MgZnO2 (R3m) / HSE06@PBE / calculated smallest direct gap: 3.456 eV; vs measured: MgZnO2 (alloy, P63mc): band gap = 4.5 eV (film)
defect stannite zinc indium selenide (101) surface (I-42m, No. 121), 15.7 Å film / HSE06@PBE / calculated smallest direct gap: 1.667 eV; vs measured: ZnIn2Se4 (I-42m): band gap = 1.82 eV (film, 293 K, optical absorption)
CdBiS2Br (C2/m), (010) surface, 4.0 Å film / HSE06@PBE / calculated smallest direct gap: 3.322 eV
RbLiF2 (C2/c), (001) surface, 7.7 Å film / DFT-PBE (remark: doubtful) / calculated smallest direct gap: 5.637 eV
Ga<sub>2</sub>AsSb (11-20) surface (P3m1, No. 156), 8.3 Å film / DFT (LDA) / calculated smallest direct gap: 1.104 eV; vs measured: bulk GaAs0.5Sb0.5 (alloy, F-43m): band gap = 0.81 eV
3R-copper indium oxide (11-20) surface, 6.7 Å film / DFT-PBE / calculated smallest direct gap: 0.300 eV
β-GaAlO<sub>3</sub> (100) surface, 17.9 Å film / HSE06@PBE / calculated smallest direct gap: 4.898 eV; vs measured: GaAlO3 (alloy, R-3c): band gap = 6.45 eV (film, XPS energy-loss onset)
SrZnNF (P4/nmm, No. 129) / AM05 / calculated smallest direct gap: 1.442 eV
PtZnO<sub>2</sub> (P4/nmm, No. 129), sheet, 2 layers / HSE06@PBE / calculated smallest direct gap: 2.335 eV
W<sub>4</sub>SeS<sub>7</sub> (R3m, No. 160) / PBE+D3(BJ) / calculated smallest direct gap: 1.604 eV
Sn<sub>3</sub>S<sub>2</sub>Se<sub>4</sub> (Cm, No. 8), sheet, 1 layer / DFT-r2SCAN / calculated smallest direct gap: 1.116 eV
SiGe (010) surface (Cm, No. 8), 6.0 Å film, hydrogen-capped / HSEsol / calculated smallest direct gap: 2.096 eV
Rb<sub>2</sub>SnF<sub>6</sub> (rubidium hexafluorostannate) (P-3m1, No. 164) / DFT-HSE06 / calculated smallest direct gap: 7.572 eV
rock-salt YN (Fm-3m) / HSE06@PBE / calculated smallest direct gap: 1.704 eV; vs measured: smallest direct gap = 1.45 eV (powder, optical absorption edge)
3C-SiC (F-43m), (110) surface, 15.4 Å film, hydrogen-capped / DFT-PBE / calculated smallest direct gap: 1.714 eV; vs measured: bulk SiC (3C, F-43m): smallest direct gap = 6.0 eV (298 K)
YPaO<sub>4</sub> (110) surface (I4<sub>1</sub>/amd, No. 141), 7.5 Å film / r2SCAN0 / calculated smallest direct gap: 5.662 eV